First-principles data

| Crystal | Space group | System | Method | Remark | Result | experimental value |
|---|---|---|---|---|---|---|
| NiPtH6 | R-3 | - | DFT (PBEsol) | - | bulk modulus B0 50 GPa | - |
| NiTiAl2 | P3m1, No. 156 | - | r2SCAN meta-GGA | - | density of electronic states g(E) within roughly 0.2 eV on either side of the Fermi level 0.656 states/eV per atom; average band velocity magnitude at EF 2.489 10⁵ m/s; polarization-averaged intraband plasma energy 2.514 eV; basal-plane Drude plasma energy ħω_p 2.345 eV; c-axis Drude plasma frequency 2.821 eV; directionally averaged resistivity–mean free path product 20.56 10⁻¹⁶ Ω m² | - |
| RbScC2S5O | P1, No. 1 | - | DFT (PBEsol) | - | bulk modulus B0 22 GPa | - |
| TiCu3 | P4/mmm, No. 123 | - | r2SCAN meta-GGA | - | density of electronic states g(E) within roughly 0.2 eV on either side of the Fermi level 0.707 states/eV per atom; average band velocity magnitude at EF 4.256 10⁵ m/s | - |
| Ag2FeVS4 | Amm2 | - | r2SCAN meta-GGA | not the ground state | density of electronic states g(E) within roughly 0.4 eV on either side of the Fermi level 0.359 states/eV per atom; spin polarization near the Fermi level 50.08 %; G_VRH 13.79 GPa; E_Hill 38.67 GPa; ω_max(Γ) of the simulation cell 390.3 cm-1; maximum spin magnetic moment on a single atom 3.570 Bohr magnetons | - |
| Cs2OsO2F4 | C2/m, No. 12 | - | DFT-LDA | - | ΔEf -2.45 eV per atom | - |
| Al2PAsO8 | Cmmm, No. 65 | - | DFT-LDA | - | lowest optical phonon frequency at Γ (imaginary shown as negative) 182.4 cm-1 | - |
| RbSnSb | P3m1 | - | r2SCAN meta-GGA | - | ΔEf -0.42 eV per atom | - |
| Cd5STe4 | R3m | - | HSE06 hybrid DFT | - | lattice constant a 4.545 Å; unit-cell parameter c 55.75 Å; calculated density 5.516 g/cm3; average nearest-neighbour interatomic distance 2.750 Å | - |
| Mg2PbSe2S | C2/m, No. 12 | - | HSE06 hybrid DFT | - | calculated density 5.535 g/cm3; average nearest-neighbour interatomic distance 2.766 Å; avg. distance from S to its 6 NNs 2.700 Å; avg. distance from Se to its 6 NNs 2.883 Å | - |
| In4BN2Sb3 | R3m, No. 160 | - | DFT (PBEsol) | - | atomic volume 21.8 A^3/atom | - |
| Be2PbZnTe4 | P3m1 | - | HISS+SOC | without LO-TO splitting | highest optical phonon frequency at Γ 434 cm-1 | - |
| tetragonal BaWO4 | - | - | r2SCAN meta-GGA | - | static dielectric constant ε0 8.7 | static permittivity = 8.4 (powder, microwave permittivity measurement) |
| Pd2AlGa | P4/mmm | - | HSE06 hybrid DFT | - | density of electronic states g(E) within roughly 0.4 eV on either side of the Fermi level 0.266 states/eV per atom; ω_max(Γ) of the simulation cell 259.5 cm-1 | - |
| ZrAu5Sb | P4/mmm, No. 123 | - | PET-MAD-S 1.6 (machine-learned potential) | - | lowest optical phonon frequency at Γ (imaginary shown as negative) 47.53 cm-1 | - |
| Si5C | P-6m2, No. 187 | [1-100] axis strained uniaxially by -1% | HSEsol | - | theoretical band gap 0.00 eV | - |
| ZrMo2O8 | C2/c, No. 15 | [100] axis strained uniaxially by -2% | DFT (PBEsol) | - | static dielectric constant ε0 13.4 | - |
| RuCuP | F-43m, No. 216 | - | BLYP | - | elastic stiffness c44 46.84 GPa; polycrystalline Poisson's ratio ν (Hill average) 0.361; longitudinal sound speed in the polycrystalline material 5.333 km s⁻¹; vt (polycrystal) 2.490 km s⁻¹; Debye characteristic temperature from elastic data 341.2 K | - |
| Pt3Ni2Cu | P4/mmm, No. 123 | - | PET-OMat-S (machine-learned potential) | - | atomic volume 13.5 A^3/atom | - |
| mazorite (Ba3P2O8) | - | - | SevenNet-0 (machine-learned potential) | - | atomic volume 15.4 A^3/atom | volume = 14.54 Å³/atom (diffraction) |
| Al2C | P63/mmc | - | HSE06 hybrid DFT | - | theoretical minimum direct energy gap 1.163 eV | - |
| ZnTaN2 | P4/mmm | - | TPSS | - | theoretical band gap 0.00 eV | - |
| CuGa2AsS2 | I-4m2, No. 119 | - | PET-MAD-S 1.6 (machine-learned potential) | - | atomic volume 20.1 A^3/atom | - |
| Zr2Si | I4/mcm, No. 140 | - | mBEEF | - | theoretical band gap 0.00 eV | band gap = 0 eV (tetragonal, metallic, no gap) |
| Sc3Ru2Al | P4/mmm | - | DFT (PBEsol) | - | elastic stiffness c33 155.6 GPa; elastic stiffness c44 59.12 GPa; polycrystalline Poisson's ratio ν (Hill average) 0.293; longitudinal sound speed in the polycrystalline material 5.770 km s⁻¹; vt (polycrystal) 3.120 km s⁻¹; Debye characteristic temperature from elastic data 403.5 K | - |
| Li4SrP2 | R-3m, No. 166 | - | DFT-LDA | - | atomic volume 16.8 A^3/atom | - |
| Cs3AgTe | P6_3/m, No. 176 | - | revTPSS | doubtful | density of electronic states g(E) within roughly 0.2 eV on either side of the Fermi level 0.366 states/eV per atom | - |
| LiZrIrSn | F-43m, No. 216 | - | AM05 | - | harmonic mean of the directional hole effective masses 0.658 m0; G_VRH 80.45 GPa; E_Hill 205.2 GPa; elastic stiffness c11 223.4 GPa; elastic stiffness c12 116.9 GPa | - |
| HfMo2C2N | P3m1 | - | PET-OMat-S (machine-learned potential) | - | lowest optical phonon frequency at Γ (imaginary shown as negative) 82.48 cm-1 | - |
| MgTi2Pd3 | P4/mmm, No. 123 | - | DFT (PBEsol) | - | bulk modulus B0 142 GPa | - |
| Sc2ZrZn | P4/mmm | - | DFT (PBEsol) | - | average band velocity magnitude at EF 2.376 10⁵ m/s; G_VRH 41.52 GPa; E_Hill 105.7 GPa; polarization-averaged intraband plasma energy 3.394 eV; basal-plane Drude plasma energy ħω_p 3.585 eV; c-axis Drude plasma frequency 2.975 eV | - |
| Al2PSb | R3m, No. 160 | pressure: 4 GPa | r2SCAN meta-GGA | - | volume change -5.114 % | - |